Q: What does optB88-vdW give for Ti in Fm-3m (-3% biaxial strain in the (110) plane)?
A: The density of states N(E) averaged over approximately E_F ± 0.2 eV is 1.657 states/eV per atom, the ⟨v_F⟩ is 3.565 10⁵ m/s and the average in-plane stress (tensile positive) is -5.248 GPa.

Task: estimate the WC result for In in I4/mmm (at 1 GPa).
Answer: density of states N(E) averaged over approximately E_F ± 0.2 eV 0.438 states/eV per atom, ⟨v_F⟩ 15.49 10⁵ m/s, orientationally averaged unscreened plasma frequency 10.92 eV, Drude ħω_p (ab-plane component) 11.11 eV, intraband plasma frequency ω_p (E ∥ c) 10.55 eV and orientation-averaged ρλ product 6.855 10⁻¹⁶ Ω m²
Experiment gives In (I4/mmm) at ambient pressure a plasma energy of 10.9 eV (unrestricted Drude plus two-Lorentz fit).

Task: estimate the DFT (PBE) result for Nb6AlP in Pm-3.
Answer: density of states N(E) averaged over approximately E_F ± 0.2 eV 1.099 states/eV per atom

Task: estimate the rVV10 result for tetragonal Ge₂Si in I4/mmm (remark: doubtful).
Answer: density of states N(E) averaged over approximately E_F ± 0.2 eV 0.440 states/eV per atom

Task: estimate the DFT (LDA) result for hexagonal BaMoS₃ in P6₃/mmc (+1.6% biaxial strain in the (11-20) plane).
Answer: density of states N(E) averaged over approximately E_F ± 0.2 eV 0.511 states/eV per atom, spin polarisation in the vicinity of the Fermi level 38.05 % and largest atomic spin magnetic moment 1.021 Bohr magnetons

Task: estimate the DFT (PBE) result for NaCl-type cadmium telluride (on the lattice of HgTe).
Answer: density of states N(E) averaged over approximately E_F ± 0.2 eV 0.446 states/eV per atom and ⟨v_F⟩ 5.255 10⁵ m/s

Task: estimate the LDA (VWN) result for orthorhombic arsenic in Cmce.
Answer: density of states N(E) averaged over approximately E_F ± 0.2 eV 0.091 states/eV per atom

Task: estimate the DFT (PBE) result for tetragonal BaFe₂SnO₆ in P4/mmm (on the lattice of PbFe2SnO6) (remark: doubtful).
Answer: density of states N(E) averaged over approximately E_F ± 0.2 eV 0.389 states/eV per atom

Task: estimate the DFT (r2SCAN) result for tetragonal Ge₂BC₂ in I4/mmm.
Answer: density of states N(E) averaged over approximately E_F ± 0.2 eV 0.149 states/eV per atom

Task: estimate the DFT (r2SCAN) result for cubic Cu₂PdSn in Fm3̄m (remark: doubtful).
Answer: density of states N(E) averaged over approximately E_F ± 0.2 eV 0.314 states/eV per atom and ⟨v_F⟩ 10.36 10⁵ m/s

Task: estimate the DFT (LDA) result for Sc3BTl in Pm-3m.
Answer: density of states N(E) averaged over approximately E_F ± 0.2 eV 0.907 states/eV per atom

Task: estimate the DFT (LDA) result for tetragonal CuZnO₂ in P4̄m2.
Answer: density of states N(E) averaged over approximately E_F ± 0.2 eV 0.587 states/eV per atom

Q: What does DFT (PBE) give for orthorhombic Sn₃Ge₃Si₄ in Imm2 (-0.75% biaxial strain in the (001) plane)?
A: The density of states N(E) averaged over approximately E_F ± 0.2 eV is 0.086 states/eV per atom, the elastic strain energy is 1.046 meV per atom and the average in-plane stress (tensile positive) is -0.799 GPa.

Q: What does DFT (PBEsol) give for monoclinic PdNi₇ in P2/m (+3% biaxial strain in the (001) plane, other dimensions held)?
A: The density of states N(E) averaged over approximately E_F ± 0.2 eV is 1.744 states/eV per atom, the spin polarisation in the vicinity of the Fermi level is -80.21 %, the largest atomic spin magnetic moment is 0.695 Bohr magnetons, the elastic strain energy is 28.95 meV per atom and the average in-plane stress (tensile positive) is 13.15 GPa.

Q: What does DFT (r2SCAN) give for B2 MgLa?
A: The density of states N(E) averaged over approximately E_F ± 0.2 eV is 1.026 states/eV per atom, the ⟨v_F⟩ is 3.532 10⁵ m/s, the G_H is 21.46 GPa, the E_Hill is 53.39 GPa, the elastic stiffness constant C11 is 46.96 GPa and the elastic stiffness constant C12 is 28.65 GPa.

Q: What does DFT (r2SCAN) give for bcc tantalum (at 4 GPa)?
A: The density of states N(E) averaged over approximately E_F ± 0.2 eV is 1.241 states/eV per atom and the ⟨v_F⟩ is 6.266 10⁵ m/s.